Calculated properties

formula & space group & system & functional & remark & result & expt. \\
\hline
MnO & P42/mmc & - & MACE-MPA-0 (machine-learned potential) & not the ground state & volume 13.6 Å³ per atom & MnO (Fm-3m): volume = 10.96 Å³/atom (diffraction) \\
SiC & P-6m2 & - & DFT-PBE & doubtful: it includes the strain energy of another functional's geometry & formation energy 1.04 eV per atom & SiC (phase not stated): formation enthalpy = -65.3 kJ/mol (298 K) \\
cubic GeTe & Fm-3m & - & DFT-PBEsol & - & Poisson's ratio (Hill average) 0.176; longitudinal speed of sound in a polycrystal 4.275 km/s; transverse speed of sound in a polycrystal 2.680 km/s; elastic Debye temperature 297.7 K & GeTe (R3m): longitudinal speed of sound = 3.3 km/s (polycrystal, resonant ultrasound spectroscopy), transverse speed of sound = 1.8 km/s (polycrystal, resonant ultrasound spectroscopy), Debye temperature = 166 K (calorimetric, from liquid-helium-range heat capacity); GeTe (rhombohedral, R3m): Poisson's ratio = 0.25 (ceramic, 300 K, derived from ultrasonic sound velocities) \\
InGa3Se2S2 & P3m1 & +2% uniaxial deformation along [11-20] & PET-OMAD-S+D3(BJ) (machine-learned potential) & - & volume 22.8 Å³ per atom & - \\
WMoSe4 & Pmma & (001) plane strained biaxially by +1% & PBE+D3(BJ) & - & volume 20.1 Å³ per atom & - \\
mawbyite (H2PbFe2As2O10) & - & - & DFT-PBE & - & formation energy -1.18 eV per atom & - \\
InGa2AlO6 & Cm & -0.8% biaxial strain in the (001) plane & PBE+D4 & - & hole mass (harmonic mean over directions) 5.211 m_e & - \\
K2SeBr6 & Fm-3m & +1% uniaxial deformation along [110] & DFT (LDA) & - & density 4.096 g/cm³; mean distance to the nearest neighbour 2.773 Å; shortest distance from Se to its first shell of neighbours 2.544 Å; longest distance from Se to its first shell of neighbours 2.547 Å; mean transverse strain -0.304 % & - \\
AlIn3N2As2 & Pm & -1.5% uniaxial deformation along [100] & DFT-PBEsol & - & density of states within about 0.2 eV of the Fermi level 0.124 states/eV per atom; energy relative to the unstrained cell 0.573 meV/atom; uniaxial stress, positive in tension -0.625 GPa & - \\
Ta2Nb2CrWN6 & P-6 & - & PET-OMat-S (machine-learned potential) & - & bulk modulus 276 GPa & - \\
Fe4STe3 & I4mm & P = 6 GPa & r2SCAN+rVV10 & - & magnetic moment 1.09 μB per atom & - \\
SnSiGeO6 & P2 & - & DFT (LDA) & - & shortest distance from O to its first shell of neighbours 1.608 Å; longest distance from O to its first shell of neighbours 1.923 Å & - \\
Sc2InPAs2 & P-6m2 & - & SevenNet-l3i5 (machine-learned potential) & without LO-TO splitting & highest zone-center phonon 370 cm⁻¹ & - \\
YTaO4 & P-4m2 & P = 4 GPa & DFT-PBE & - & volume 11.4 Å³ per atom & YTaO4 (P2/c) at ambient pressure: volume = 12.21 Å³/atom (diffraction) \\
fcc Cu & - & - & DFT-PBE & - & density of states within about 0.2 eV of the Fermi level 0.301 states/eV per atom; mean Fermi velocity 11.08 10⁵ m/s; shear modulus (Hill average) 47.97 GPa; Young's modulus (Hill average) 128.6 GPa; elastic constant C11 167.8 GPa; elastic constant C12 118.1 GPa & shear modulus = 48.3 GPa (293 K, isotropic aggregate), Young's modulus = 117 GPa (hard temper), C11 = 168.4 GPa (fcc), C12 = 121.4 GPa (single crystal, 300 K) \\
RbAg4In6 & P-6m2 & - & DFT-r2SCAN & - & formation energy -0.11 eV per atom & - \\
ZrCoBi & F-43m & -1.5% uniaxial strain along [110] & DFT-PBEsol & - & volume 19.2 Å³ per atom & - \\
TiSn4S8Se2 & P3m1 & - & optB88-vdW & doubtful: it includes the strain energy of another functional's geometry & formation energy -0.59 eV per atom & - \\
AlB2-type ScB2 & - & - & DFT-PBEsol & without LO-TO splitting & highest zone-center phonon 773 cm⁻¹ & - \\
Ca4PBiO & I4mm & +1% biaxial strain in the (100) plane & DFT-PBE & - & lattice constant c 16.50 Å; density 3.928 g/cm³; mean distance to the nearest neighbour 2.611 Å; shortest distance from P to its first shell of neighbours 2.904 Å; longest distance from P to its first shell of neighbours 3.716 Å; strain normal to the (100) plane -0.519 % & - \\
KNbS3 & R3m & - & DFT-PBE & - & hole mass (harmonic mean over directions) 0.681 m_e & - \\
cubic AlF3 & - & (001) plane strained biaxially by -1% & GW (G0W0 from PBE) & - & theoretical band gap 12.55 eV & unstrained AlF3 (R-3c): band gap = 11.0 eV (approximate value) \\
MnFe6Co & P4/mmm & - & MEAM (force field) & - & shear modulus (Hill average) 81.23 GPa; Young's modulus (Hill average) 211.7 GPa; elastic constant C11 236.4 GPa; elastic constant C12 150.7 GPa; elastic constant C13 151.3 GPa; elastic constant C33 234.1 GPa & - \\
CsAuBr2Cl & Cm & (100) plane strained biaxially by +2% & DFT-PBEsol & - & volume 32.5 Å³ per atom & - \\
MnZnOS & P3m1 & -2.25% uniaxial deformation along [0001] & SevenNet-l3i5 (machine-learned potential) & without LO-TO splitting & highest zone-center phonon 412 cm⁻¹ & - \\
InAlN2 & Cm & - & revTPSS & - & hole mass (harmonic mean over directions) 0.401 m_e & - \\
ScAlN2 & P3m1 & - & SevenNet-0 (machine-learned potential) & - & volume 12.5 Å³ per atom & - \\
GeBi3GaTe7 & P3m1 & - & vdW-DF2 & - & theoretical band gap 0.00 eV & - \\
Mn3ZnC & Pm-3m & spins alternating (111) planes & DFT-PBEsol & - & largest spin moment on one atom 1.476 μB & Mn3ZnC (cubic, Pm-3m): ordered moment = 1.6 μB (for Mn, ferromagnetic cubic phase, between 233 K and 380 K) \\
Hf2Zr5CN6 & Cm & (001) plane strained biaxially by -2.4% & PET-OMat-S (machine-learned potential) & - & volume 11.8 Å³ per atom & - \\
La4CuAlO8 & C2/m & - & r2SCAN+rVV10 & - & theoretical smallest direct gap 0.344 eV & - \\
Tb3VCd5 & R-3 & - & DFT-PBE & - & volume 24.3 Å³ per atom & - \\